First-principles data

Boltzmann equation in r²SCAN+rVV10 gives rhombohedral InSiTe₃ [R3̄] (temperature: 300) a directionally averaged lattice thermal conductivity κL at 300 K from the r2SCAN phonon BTE of 1.87 W/(m K), a smallest eigenvalue of the κL tensor at 300 K (r2SCAN-BTE) of 0.83 W/(m K), a κL,max/κL,min at 300 K (r2SCAN, BTE) of 2.89, a mean fractional phonon linewidth at T = 300 K from r²SCAN Boltzmann transport calculations of 2.18 % and a proportion of κL due to wave-like phonon tunnelling at 300 K (Boltzmann equation, r2SCAN) of 5.54 %. Measurements on InSiTe3 (P-3) find a thermal conductivity of 0.75 W/(m K) (polycrystal, 95% dense, 295 K, laser flash).
Boltzmann equation in r²SCAN gives BiTa3S6 [P-62m] (temperature: 300) (remark: without scattering by electrons; metallic, and in good metals electrons carry most of the heat; the lattice part leaves out scattering by electrons, so may be too high) a directionally averaged lattice thermal conductivity κL at 300 K from the r2SCAN phonon BTE of 5.92 W/(m K), a smallest eigenvalue of the κL tensor at 300 K (r2SCAN-BTE) of 2.01 W/(m K) and a κL,max/κL,min at 300 K (r2SCAN, BTE) of 3.93.
Boltzmann equation in r²SCAN gives monoclinic K₂GaAlSn₄ [Cc] (temperature: 300) a directionally averaged lattice thermal conductivity κL at 300 K from the r2SCAN phonon BTE of 0.86 W/(m K), a smallest eigenvalue of the κL tensor at 300 K (r2SCAN-BTE) of 0.75 W/(m K), a κL,max/κL,min at 300 K (r2SCAN, BTE) of 1.27, a mean fractional phonon linewidth at T = 300 K from r²SCAN Boltzmann transport calculations of 3.52 % and a proportion of κL due to wave-like phonon tunnelling at 300 K (Boltzmann equation, r2SCAN) of 16.30 %.
Boltzmann equation in r²SCAN gives orthorhombic ZrSn₃O₈ [Pmmm] (temperature: 300) a directionally averaged lattice thermal conductivity κL at 300 K from the r2SCAN phonon BTE of 31.80 W/(m K), a smallest eigenvalue of the κL tensor at 300 K (r2SCAN-BTE) of 26.21 W/(m K), a κL,max/κL,min at 300 K (r2SCAN, BTE) of 1.60, a mean fractional phonon linewidth at T = 300 K from r²SCAN Boltzmann transport calculations of 1.00 % and a proportion of κL due to wave-like phonon tunnelling at 300 K (Boltzmann equation, r2SCAN) of 1.00 %.
Boltzmann equation in r²SCAN gives AuScO2 [R-3m] (temperature: 300) a directionally averaged lattice thermal conductivity κL at 300 K from the r2SCAN phonon BTE of 17.48 W/(m K), a minimum over directions of the r2SCAN lattice thermal conductivity (LTC) at 300 K of 15.5 W/(m K), a κL,max/κL,min at 300 K (r2SCAN, BTE) of 1.39, a mean fractional phonon linewidth at T = 300 K from r²SCAN Boltzmann transport calculations of 1.62 % and a proportion of κL due to wave-like phonon tunnelling at 300 K (Boltzmann equation, r2SCAN) of 0.82 %.
Boltzmann equation in r²SCAN+rVV10 gives monoclinic Sb₂Te₃ [C2/m] (temperature: 300) a directionally averaged lattice thermal conductivity κL at 300 K from the r2SCAN phonon BTE of 1.21 W/(m K), a smallest eigenvalue of the κL tensor at 300 K (r2SCAN-BTE) of 0.63 W/(m K), a κL,max/κL,min at 300 K (r2SCAN, BTE) of 3.03, a mean fractional phonon linewidth at T = 300 K from r²SCAN Boltzmann transport calculations of 2.77 % and a proportion of κL due to wave-like phonon tunnelling at 300 K (Boltzmann equation, r2SCAN) of 9.63 %. Experimentally, Sb2Te3 (R-3m) has a thermal conductivity of 2.4 W/(m K) (300 K, less the electrons' part).
Boltzmann equation in r²SCAN+rVV10 gives orthorhombic Sr₅Al₂Sb₆ [Pbam] (temperature: 300) a directionally averaged lattice thermal conductivity κL at 300 K from the r2SCAN phonon BTE of 1.89 W/(m K), a smallest eigenvalue of the κL tensor at 300 K (r2SCAN-BTE) of 1.44 W/(m K), a κL,max/κL,min at 300 K (r2SCAN, BTE) of 1.76, a mean fractional phonon linewidth at T = 300 K from r²SCAN Boltzmann transport calculations of 1.40 % and a proportion of κL due to wave-like phonon tunnelling at 300 K (Boltzmann equation, r2SCAN) of 9.62 %. Measurements on Sr5Al2Sb6 (Pnma) find a thermal conductivity of 0.882 W/(m K) (polycrystal, 317 K, less the electrons' part).
Boltzmann equation in r²SCAN predicts that orthorhombic Ca₂Be₃N₃F [Cmce] (temperature: 300, grain: 20) has a directionally averaged lattice thermal conductivity κL at 300 K from the r2SCAN phonon BTE of 7.66 W/(m K), a smallest eigenvalue of the κL tensor at 300 K (r2SCAN-BTE) of 2.98 W/(m K), a κL,max/κL,min at 300 K (r2SCAN, BTE) of 3.41, a mean fractional phonon linewidth at T = 300 K from r²SCAN Boltzmann transport calculations of 1.55 %, a proportion of κL due to wave-like phonon tunnelling at 300 K (Boltzmann equation, r2SCAN) of 11.88 % and a direction-averaged κL (r2SCAN, 300 K, 20 nm grains) of 5.5 W/(m K).